Simulation summary

CrRh2Sn [I4/mmm], +1% uniaxial strain along [110] by PBEsol → net moment 0.0 μB per atom
fluorite-type CrO₂ by r²SCAN → net moment 0.7 μB per atom [experimental value: CrO2 (rutile, P42/mnm): saturation moment per atom = 0.69 μB]
cubic manganese zirconium fluoride MnZrF₆ [Fm3̄m], constrained to the MnTiF₆ lattice by TPSS → net moment 0.6 μB per atom
ScTiZn4Al2 [P4/mmm] by r²SCAN → net moment 0.1 μB per atom
tetragonal yttrium cobalt carbide YCoC [P4₂/mmc] by PBEsol+SOC → net moment 0.1 μB per atom
ZrVS4 [P2/m] by HSE06+D3(BJ) → net moment 0.2 μB per atom
FeB [Cmcm], +4.5% shear strain between [100] and [001] by HSE06 (remark: doubtful: the cells may be in different spin or electronic states, so their differences needn't come from the stated change) → net moment 1.4 μB per atom [experimental value: unstrained FeB (Pnma): saturation moment per atom = 0.56 μB (extrapolated to 0 K)]
cubic intermetallic MnCoNiSn [F4̄3m], constrained to the MnCoNiAl lattice by HSE06 → net moment 1.5 μB per atom [experimental value: unstrained MnCoNiSn (F-43m): saturation moment per atom = 1.2 μB (5 K, magnetisation isotherm to 50 kOe)]
CePtIn3 [I4mm] by PBEsol → net moment 0.1 μB per atom
orthorhombic praseodymium indium selenide PrInSe₂ [Amm2] by WC → net moment 0.5 μB per atom
MnNi4 [I4/m] by r²SCAN → net moment 1.3 μB per atom [experimental value: Ni0.8Mn0.2 (alloy): saturation moment per atom = 0.43 μB (96 K, at elevated temperature, not extrapolated to 0 K, magnetization)]
L12 Pd₃V, uniaxially strained by +0.75% along [111] by HSE06 (remark: not the ground state; doubtful) → net moment 0.5 μB per atom
Co3Al [Fm-3m] by LDA+SOC → net moment 0.9 μB per atom
cubic intermetallic Ir₂Au [Fd3̄m] by HSE06 → net moment 0.5 μB per atom
orthorhombic MnCd₄Se₂Te₃ [Imm2] by LDA (remark: not the ground state) → net moment 0.5 μB per atom
cubic intermetallic NbIrCo₄ [F4̄3m] by PBEsol+SOC → net moment 0.9 μB per atom
cubic intermetallic VPt₂Al [Fm3̄m] by rSCAN → net moment 0.6 μB per atom
tetragonal intermetallic MnGaSn [I4mm], biaxial ε_∥ = +0.5%, (001) plane by PBEsol → net moment 0.0 μB per atom
trigonal hafnium vanadium phosphide Hf₃VP₄ [P3m1] by PBEsol+SOC → net moment 0.1 μB per atom
VFe2Ni [P4/mmm], at 2.5 GPa by AM05 (remark: doubtful) → net moment 0.6 μB per atom
cubic scandium iron oxide Sc₃FeO [Pm3̄m], biaxial ε_∥ = -1.5%, (111) plane by WC → net moment 0.3 μB per atom
cubic intermetallic ScNiCoIn [F4̄3m] by WC → net moment 0.2 μB per atom
rhombohedral lanthanum cobalt nickel oxide La₂CoNiO₆ [R3̄] by HSEsol → net moment 0.3 μB per atom
tetragonal iron rhodium germanide Fe₃Rh₄Ge [P4/mmm], 8 GPa by LDA → net moment 1.4 μB per atom